Calculated properties

Formula, Space group, System, Theory, Remark, Result, measured
BaCdGa3, I-4m2, -, vdW-DF2, -, density of states within about 0.2 eV of the Fermi energy 0.431 states/eV per atom, -
CdHfN2, R-3m, ε_biax = -1.6% in the (0001) plane, HSE12, -, calculated direct band gap 3.729 eV; energy relative to the unstrained structure 10.45 meV atom⁻¹; mean in-plane normal stress in the tension-positive convention -8.279 GPa, -
Ag2RuSc2, I4/mmm, -, PET-OMat-S (machine-learned potential), -, atomic volume 18.1 Å³/atom, -
CrFe3Zr2, R-3m, -, DFT (PBEsol), not the ground state; without LO-TO splitting, ω_max(Γ) 323 cm⁻¹, -
InGaPSb, Pmm2, -1.5% uniaxial strain along [100], HSE06 hybrid DFT, without LO-TO splitting, ω_max(Γ) 327 cm⁻¹, -
MgLu2C2, P-3m1, -, PET-OMat-S (machine-learned potential), -, elastic modulus C44 104.3 GPa; νH 0.318; longitudinal sound speed in the polycrystalline material 4.484 km s⁻¹; polycrystalline transverse sound velocity 2.317 km s⁻¹; elastic Debye temperature θD 310.9 K, -
Al4As7In4N, R3m, -, r2SCAN meta-GGA, without LO-TO splitting, ω_max(Γ) 706 cm⁻¹, -
Mo2NbReSe8, Pmm2, ε_biax = +3% in the (010) plane, rVV10, -, atomic volume 22.5 Å³/atom, -
Cl3Fr2I2Na3, Cm, -, DFT (PBEsol), -, electron band mass 0.33 m_0, -
CaSnZn, F-43m, -, r2SCAN meta-GGA, -, ΔHf -0.52 eV atom⁻¹, -
Cu3Sn, P63/mmc, -, HSE06 hybrid DFT, -, atomic volume 14.4 Å³/atom, "Cu3Sn (Cmcm): volume = 14.29 Å³/atom (293 K, diffraction)"
Ga7AlP8, R3m, -, r2SCAN meta-GGA, -, ΔHf -0.55 eV atom⁻¹, -
AlGaMn4, Cmmm, ε_biax = -2.4% in the (001) plane, r2SCAN meta-GGA, -, atomic volume 11.0 Å³/atom, -
YHTeSe, Pm, -, DFT-LDA, doubtful: it includes the strain energy of another functional's geometry, YHSe2–YHTe2 mixing energy (P21/m endmembers as reference) 21.87 meV atom⁻¹, -
CdPbS3Sn, P3m1, ε_biax = +0.75% in the (0001) plane, DFT (PBEsol), -, lowest optical phonon frequency at Γ (imaginary shown as negative) 54.33 cm⁻¹, -
AsGaIn5P5, P3m1, ε_biax = +1% in the (11-20) plane, PBEsol0, -, calculated Eg 1.38 eV, -
LaNi2P2, I4/mmm, -, DFT-LDA, -, density of states within about 0.2 eV of the Fermi energy 0.360 states/eV per atom, -
beta-Nb2C, P-31m, -, LAK, -, calculated Eg 0.00 eV, "NbC0.5 (alloy, orthorhombic): band gap = 0 eV (a metal, no gap)"
Mo3Nb2W, Amm2, -, MS1, -, density of states within about 0.2 eV of the Fermi energy 0.492 states/eV per atom, -
Al3AsInN3, R3m, ε_biax = +1.5% in the (0001) plane, HSE06 hybrid DFT, -, atomic volume 14.6 Å³/atom, -
Ga4MgO10Pb3, P1, -, MS-B86bl, -, direction-averaged hole mass mh (harmonic mean) 2.162 m_0, -
Cl2F4HfRb2, C2/m, -, DFT-LDA, -, electron band mass 3.11 m_0, -
NiTi2W, P4/mmm, -, EAM (force field), doubtful: it relaxed to a cell whose proportions differ from the given one's by over 8%, bulk modulus B0 163 GPa, -
C2Ta2TiW, P3m1, -, MS-B86bl, -, density of states within about 0.2 eV of the Fermi energy 0.211 states/eV per atom, -